Zn$_{3}$TeS$_{2}$ [Cmc2$_{1}$] | PBEsol | volume per atom: 22 Å^3/atom
BaRh2B2 [I4/mmm] | r2SCAN | volume per atom: 17 Å^3/atom [expt.: volume = 17.24 Å³/atom (diffraction)]
Y$_{4}$Ga$_{2}$O [I4/mmm] | PBEsol | volume per atom: 22 Å^3/atom
AgAlSiSe$_{4}$ [I$\bar{4}$] | PBEsol | volume per atom: 24 Å^3/atom
CsRb3Te2Cl8Br4 [P-4m2] | PBEsol | volume per atom: 32 Å^3/atom
HgGeSb$_{2}$ [I$\bar{4}$2d] | r2SCAN | volume per atom: 32 Å^3/atom
LaLuGa$_{2}$O$_{6}$ [R32] | HSE06 | volume per atom: 11 Å^3/atom
BiAsSe$_{2}$S [C2/m] | rev-vdW-DF2 | volume per atom: 25 Å^3/atom
ZrAlMoN$_{3}$ [I4mm] | PET-OMAD-S (machine-learned potential) | volume per atom: 10 Å^3/atom
TiNb$_{2}$Ru$_{3}$ [P$\bar{3}$m1] | r²SCAN+SOC | volume per atom: 15 Å^3/atom
MoPt$_{3}$Cu$_{2}$ [P4/mmm] | PBEsol | volume per atom: 14 Å^3/atom
NaLiCaBr4 [Cm] | PBEsol (remark: doubtful) | volume per atom: 28 Å^3/atom